DFT results

| Compound | Space group | System | Method | Remark | Result | experimental value |
|---|---|---|---|---|---|---|
| monoclinic La2NiSnO6 | No. 14 | ferromagnetic | DFT-PBE | - | largest spin moment on one atom 1.553 μB | - |
| rhombohedral La2Au4AgPb | No. 166 | - | DFT-PBE | - | lattice constant a 5.132 Å; lattice constant c 25.23 Å; density 11.95 g/cm³; mean distance to the nearest neighbour 3.071 Å; shortest distance from Ag to its first shell of neighbours 3.028 Å; longest distance from Ag to its first shell of neighbours 3.112 Å | - |
| orthorhombic Li2PdS2 | No. 71 | - | DFT-PBE | - | formation energy -0.89 eV/atom | - |
| Mg4ZnS5 | I4/m | - | DFT-PBE | - | bulk modulus 77 GPa | - |
| W2MoO9 | Cmmm | - | PET-OMat-S (machine-learned potential) | - | volume 15.5 Å³/atom | - |
| 2H-CuGaO2 | - | (0001)-plane biaxial strain: +1% | r²SCAN+D3(BJ) | doubtful | hole mass (harmonic mean over directions) 3.478 m_e | - |
| calcite-type ScBO3 | No. 167 | cell parameters taken from InBO3 | DFT (r2SCAN) | without LO-TO splitting | highest zone-center phonon 1194 cm-1 | - |
| orthorhombic Nb2S5 | No. 65 | - | DFT-PBE | - | density 3.305 g/cm³; mean distance to the nearest neighbour 2.397 Å; lattice constant a 4.926 Å; lattice constant b 14.81 Å; lattice constant c 4.768 Å; mean distance from the S site to its first shell of neighbours 2.434 Å | - |
| monoclinic Na3Pb2 | No. 12 | under +3% shear between [001] and [010] | DFT (LDA) | - | energy relative to the unstrained cell 0.965 meV/atom; shear stress 0.347 GPa | - |
| orthorhombic Sc3InN4 | No. 69 | - | SevenNet-l3i5 (machine-learned potential) | - | volume 11.9 Å³/atom | - |
| TiMo | Pm-3m | - | DFT-PBE | - | volume 15.9 Å³/atom | - |
| trigonal Te | P3121 | - | PBE+D3 | without LO-TO splitting | highest zone-center phonon 138 cm-1 | highest zone-centre phonon = 141 cm⁻¹ (Raman at room temperature) |
| tetragonal Ga3AlP4 | No. 115 | cell parameters taken from Ga3AlAs4 | HSE06@PBE | - | computed band gap 1.60 eV | - |
| trigonal K2As2SnS6 | No. 147 | ε_[11-20] = -0.75%, uniaxial | DFT-PBEsol | - | energy relative to the unstrained cell 0.258 meV/atom; uniaxial stress, positive in tension -0.393 GPa | - |
| orthorhombic MgZn3O4 | No. 25 | (001) biaxial strain, ε∥ = -3%, ε⊥ = 0 | rigid-ion Morse (force field) | without LO-TO splitting | highest zone-center phonon 702 cm-1 | - |
| B31 NiSi | - | (010)-plane biaxial strain: -1.6% | DFT-PBE | - | density of states within about 0.2 eV of the Fermi level 0.240 states/eV per atom | - |
| orthorhombic Ta2NbSi6 | No. 21 | (001)-plane biaxial strain: +2% | SevenNet-l3i5 (machine-learned potential) | - | energy relative to the unstrained cell 10.13 meV/atom; mean in-plane stress, positive in tension 5.242 GPa | - |
| rhombohedral YAlO3 | No. 167 | - | DFT-PBE | - | computed smallest direct gap 5.171 eV | - |
| rhombohedral CrFeCl3Br3 | No. 146 | - | rev-vdW-DF2 | - | computed band gap 0.39 eV | - |
| trigonal Y2SbTe2S | No. 164 | - | DFT-PBE | - | volume 27.7 Å³/atom | - |
| trigonal TaMoN2 | No. 164 | - | DFT-PBE | - | lowest optical phonon at the zone centre (negative if imaginary) 162.3 cm⁻¹ | - |
| β-Ge3N4 | P63/m | -3.6% biaxial strain in the (0001) plane | DFT-PBEsol | - | lattice constant a 7.767 Å; lattice constant c 3.147 Å; density 5.533 g/cm³; mean distance to the nearest neighbour 1.804 Å; shortest distance from N to its first shell of neighbours 1.794 Å; longest distance from N to its first shell of neighbours 1.825 Å | unstrained Ge3N4 (phase not stated): density = 5.25 g/cm³ (300 K); unstrained Ge3N4 (β, P63/m): a = 8.038, c = 3.074 Å |
| trigonal Hg4S2SeTe | No. 156 | P3m1 atomic arrangement with 20% mixed pairs | PET-OMat-S+D3(BJ) (machine-learned potential) | - | volume 29.0 Å³/atom | - |
| GaAlO3 | R3c | - | MS2 | doubtful: it includes the strain energy of another functional's geometry | formation energy -2.64 eV/atom | - |
| tetragonal TiTaC2 | No. 123 | - | DFT (r2SCAN) | - | volume 10.7 Å³/atom | - |
| hexagonal Ba2Ag2PAs | No. 187 | - | PBE+D3 | - | bulk modulus 47 GPa | - |
| 2H-SnS2 | No. 164 | - | vdW-DF-cx | - | volume 22.7 Å³/atom | - |
| orthorhombic Ag2PdSn | No. 59 | - | DFT-PBEsol | - | density of states within about 0.2 eV of the Fermi level 0.357 states/eV per atom | - |
| trigonal AuInSSe | No. 156 | - | DFT (r2SCAN) | - | density of states within about 0.2 eV of the Fermi level 0.144 states/eV per atom | - |
| rhombohedral Al5P3Sb2 | No. 160 | - | PET-MAD-S 1.6 (machine-learned potential) | - | formation energy -0.46 eV/atom | - |
| Li2CdSnS4 | Pmn21 | +3.6% biaxial strain in the (001) plane, other dimensions held | DFT (r2SCAN) | - | static dielectric constant 8.1 | - |
| monoclinic CsH2SbO4 | No. 4 | - | DFT-PBE | - | density 3.585 g/cm³; mean distance to the nearest neighbour 1.526 Å; lattice constant a 5.162 Å; lattice constant b 7.024 Å; lattice constant c 8.474 Å; β of the conventional cell 104.8 ° | - |